{"compound": "Mg2PN3", "space_group": "Cmc21, #36", "experimental value": "band gap 5.0 eV (powder, diffuse reflectance)", "method": "HSE", "calculated energy band gap [eV]": 5.13}
{"compound": "Sr4RhAu", "space_group": "P4/mmm, #123", "system": "SL with (m, n) = (1, 1)", "method": "MS-B86bl", "density of states N(E) averaged over approximately E_F ± 0.4 eV [states/eV per atom]": 0.408}
{"compound": "NbAg", "space_group": "Cmme", "method": "MACE-MPA-0 (machine-learned potential)", "formation energy [eV atom⁻¹]": 0.05}
{"compound": "CsKCAs2", "space_group": "Cm, #8", "system": "SL with (m, n) = (3, 3)", "method": "GGA-PBEsol", "formation energy [eV atom⁻¹]": 0.06}
{"compound": "ordered Mg0.5Cd0.5Se", "space_group": "I-42d, #122", "method": "GGA-PBEsol", "directional harmonic mean hole mass ⟨1/m_h*⟩⁻¹ [m₀]": 0.341}
{"compound": "MnFeNi4GaSi", "space_group": "P4mm, #99", "system": "SL with (m, n) = (2, 2)", "method": "MACE-MPA-0 (machine-learned potential)", "formation energy [eV atom⁻¹]": -0.31}
{"compound": "ZrCuGeP", "space_group": "P4/nmm", "method": "PET-OMAD-S (machine-learned potential)", "mean atomic volume [A^3/atom]": 15.3}
{"compound": "CuBSeS", "space_group": "P-4, #81", "system": "SL with (m, n) = (2, 2)", "method": "GW (G0W0 from r2SCAN)", "median optical excitation energy [eV]": 5.955}
{"compound": "Ba4GeP", "space_group": "P4/mmm", "method": "HSEsol", "density of states N(E) averaged over approximately E_F ± 0.4 eV [states/eV per atom]": 0.464}
{"compound": "AgAlGaS3Br", "space_group": "Pm, #6", "system": "SL with (m, n) = (2, 2)", "method": "HSE", "Ga–neighbour distance averaged over the 4 closest atoms [Å]": 2.299, "Al–neighbour distance averaged over the 4 closest atoms [Å]": 2.273}
{"compound": "cadmium diarsenide", "space_group": "I4122, #98", "experimental value": "formation enthalpy -23.4 kJ/mol (by electromotive force measurements)", "method": "GGA-PBEsol", "formation energy [eV atom⁻¹]": -0.04}
{"compound": "BaSrGa6Al2", "space_group": "P4mm, #99", "system": "SL with (m, n) = (1, 1)", "method": "mBEEF", "calculated energy band gap [eV]": 0.00}
{"compound": "ZrSnSi2O8", "space_group": "P2/c, #13", "system": "SL with (m, n) = (2, 2)", "method": "DD-RSH-CAM", "median optical excitation energy [eV]": 13.02}
{"compound": "NbSeSH", "space_group": "R3m, #160", "system": "SL with (m, n) = (1, 1)", "method": "r2SCAN+D3(BJ)", "theoretical density [g/cc]": 5.387, "average nearest-neighbor distance [Å]": 2.250, "lattice parameter a [Å]": 3.371, "cell length c [Å]": 19.26, "S–neighbour distance averaged over the 6 closest atoms [Å]": 2.542, "Se–neighbour distance averaged over the 6 closest atoms [Å]": 2.615}
{"compound": "ordered Cd0.5Hg0.5Se", "space_group": "R-3m, #166", "method": "RPA@r2SCAN", "formation energy [eV atom⁻¹]": -0.34}
{"compound": "TaMn2B", "space_group": "Cmcm, #63", "method": "HISS", "mean atomic volume [A^3/atom]": 10.9}
{"compound": "NpO2F2", "system": "sheet, two layers, parallel, O over F", "method": "HSE", "ionisation energy [eV]": 9.62}
{"compound": "HfSiC2", "space_group": "Pmc21", "method": "WC", "remark": "doubtful: it includes the strain energy of another functional's geometry", "formation energy [eV atom⁻¹]": -0.18}
{"compound": "Hf2Sc2IrNi2Zn", "space_group": "R3m, #160", "system": "SL with (m, n) = (4, 4)", "method": "GGA-PBEsol", "mean atomic volume [A^3/atom]": 16.3}
{"compound": "Ca2Cu2BiSb", "space_group": "P-4m2, #115", "system": "SL with (m, n) = (1, 1)", "method": "GGA-PBEsol", "density of states N(E) averaged over approximately E_F ± 0.4 eV [states/eV per atom]": 0.088, "shear modulus (VRH average) [GPa]": 36.63, "isotropic Young's modulus in the Voigt–Reuss–Hill (VRH) scheme [GPa]": 90.95, "Poisson's ratio (Hill)": 0.241, "isotropic aggregate V_P [km/s]": 4.066, "polycrystalline transverse sound velocity [km/s]": 2.374}
{"compound": "Pt2AuZn", "space_group": "P4/mmm, #123", "method": "GGA-PBEsol", "formation energy [eV atom⁻¹]": -0.25}
{"compound": "TaTiCo2Pt2Al2", "space_group": "Pmm2, #25", "system": "SL with (m, n) = (1, 1)", "method": "WC", "density of states N(E) averaged over approximately E_F ± 0.4 eV [states/eV per atom]": 0.771}
{"compound": "Ti6WIr5", "space_group": "Cmmm, #65", "method": "HSE", "formation energy [eV atom⁻¹]": -0.90}
{"compound": "Sn2Ge2SeSTe2", "space_group": "Pc, #7", "system": "SL with (m, n) = (2, 2)", "method": "r²SCAN", "remark": "doubtful", "directional harmonic mean hole mass ⟨1/m_h*⟩⁻¹ [m₀]": 0.210}
{"compound": "1T-lithium titanium disulfide", "method": "DFT-LDA", "density of states N(E) averaged over approximately E_F ± 0.4 eV [states/eV per atom]": 0.502}
{"compound": "CaPd2GeSi", "space_group": "I4mm", "method": "DFT-LDA", "density of states N(E) averaged over approximately E_F ± 0.4 eV [states/eV per atom]": 0.527}
{"compound": "Nb5Ru", "space_group": "C2/m, #12", "method": "r²SCAN", "Nb–neighbour distance averaged over the 8 closest atoms [Å]": 2.819}
{"compound": "rutile germania", "experimental value": "bulk modulus 258.85 GPa (rutile, 293 K, adiabatic, Hill average of single-crystal constants, ultrasonic pulse)", "method": "HSE", "remark": "doubtful: two programs disagree under PBEsol", "incompressibility [GPa]": 254}
{"compound": "Pd3Al", "space_group": "Pm-3m, #221", "method": "r²SCAN", "theoretical density [g/cc]": 9.905, "average nearest-neighbor distance [Å]": 2.738, "lattice parameter a [Å]": 3.872, "Al–neighbour distance averaged over the 12 closest atoms [Å]": 2.738}
{"compound": "ZrScAl", "space_group": "P3m1, #156", "system": "SL with (m, n) = (4, 4)", "method": "DFT-LDA", "calculated energy band gap [eV]": 0.00}
{"compound": "Ta4WRu3", "space_group": "P4/mmm", "method": "r²SCAN", "density of states N(E) averaged over approximately E_F ± 0.4 eV [states/eV per atom]": 0.833}
{"compound": "FeCo2Ni2Pt", "space_group": "Cm, #8", "system": "SL with (m, n) = (2, 2)", "method": "GGA-PBEsol", "mean atomic volume [A^3/atom]": 11.4}